Simulation summary

[r²SCAN+rVV10] monoclinic SnReTe4 [C2/m]: E_form = 0.0 eV per atom
[r2SCAN meta-GGA] monoclinic La6BiSbS6 [Cm]: E_form = -2.1 eV per atom
[r²SCAN+rVV10] La2RhIn8 [P4/mmm] (remark: doubtful: it includes the strain energy of another functional's geometry): E_form = -0.6 eV per atom
[DFT (PBEsol)] tetragonal PuOs2Ge2 [I4/mmm]: E_form = -0.3 eV per atom
[vdW-DF-C09] monoclinic Pb4Ge7C5 [Pm] (remark: doubtful: it includes the strain energy of another functional's geometry): E_form = 0.7 eV per atom
[DFT-LDA] tetragonal NbNiNO [P4/nmm]: E_form = -1.1 eV per atom
[HSE06 hybrid DFT] tetragonal Hf2RuPdP2 [P-4m2]: E_form = -1.0 eV per atom
[r2SCAN meta-GGA] L12 TiPd3 [Pm-3m]: E_form = -0.7 eV per atom; vs lab value: TiPd3 (P63/mmc): formation enthalpy = -260 kJ/mol
[MACE-MPA-0 (machine-learned potential)] Ag4Pb [R-3m]: E_form = 0.1 eV per atom
[DFT (PBEsol)] cubic TiMnIrGe [F-43m]: E_form = -0.6 eV per atom
[r2SCAN meta-GGA] hexagonal ZnNi5 [P-62m]: E_form = 0.0 eV per atom
[TM] La2InGa [P4/mmm] (remark: doubtful: it includes the strain energy of another functional's geometry): E_form = -0.6 eV per atom
[HSE06 hybrid DFT] Y3Ag4Al2 [C2/m]: E_form = -0.4 eV per atom
[HSE06 hybrid DFT] monoclinic Au3BiTe4 [C2/m] (remark: doubtful: it includes the strain energy of another functional's geometry): E_form = -0.1 eV per atom
[HSE06 hybrid DFT] Y2PdZnO6 [R-3]: E_form = -2.3 eV per atom
[MACE-MPA-0 (machine-learned potential)] NiAu8 [I4/mmm]: E_form = 0.0 eV per atom
[DFT (PBEsol)] IrAg2Cu2Al5 [Cm]: E_form = -0.3 eV per atom
[AM05] orthorhombic Ag7Al [Fmmm] (remark: doubtful: it includes the strain energy of another functional's geometry): E_form = 0.0 eV per atom
[PET-OMat-S (machine-learned potential)] rhombohedral Mg2Lu2Pt3 [R-3m]: E_form = -1.0 eV per atom
[MS2] tetragonal BaCuTe2 [P4/nmm] (remark: doubtful: it includes the strain energy of another functional's geometry): E_form = -1.0 eV per atom
[rVV10] trigonal GeBi2Sb2Te7 [P-3m1]: E_form = -0.2 eV per atom
[SevenNet-0 (machine-learned potential)] tetragonal MgSb2O6 [P-421m]: E_form = -1.7 eV per atom; vs lab value: MgSb2O6 (bystromite (tetragonal), P42/mnm): formation enthalpy = -1743 kJ/mol (powder, 298.15 K, high-temperature oxide melt solution calorimetry)
[HSE06+D3(BJ)] trigonal Ti2NbS3Te3 [P3m1] (remark: doubtful: it includes the strain energy of another functional's geometry): E_form = -1.0 eV per atom
[r²SCAN-L] monoclinic Al5Te6 [C2/m]: E_form = -0.3 eV per atom
[HSE06 hybrid DFT] YInPb2O7 [Imma]: E_form = -1.6 eV per atom
[r2SCAN meta-GGA] rhombohedral Y2IrCo3 [R-3m]: E_form = -0.4 eV per atom
[HSE06 hybrid DFT] tetragonal La2CuIrAs2O2 [P-4m2] (remark: doubtful: it includes the strain energy of another functional's geometry): E_form = -1.9 eV per atom
[DFT (PBEsol)] Cd2SnS3 [Immm]: E_form = -0.5 eV per atom
[RPA@r²SCAN] tetragonal In4BiS3 [I4/mmm]: E_form = -0.4 eV per atom
[TPSS] monoclinic CoPt3GeSi3 [Pm] (remark: doubtful: it includes the strain energy of another functional's geometry): E_form = -0.6 eV per atom
[PET-OMat-S (machine-learned potential)] TiAg2Al [Fm-3m]: E_form = -0.1 eV per atom
[DFT (PBEsol)] Li3Bi [P63/mmc]: E_form = -0.6 eV per atom; vs lab value: Li3Bi (Fm-3m): formation enthalpy = -232.3 kJ/mol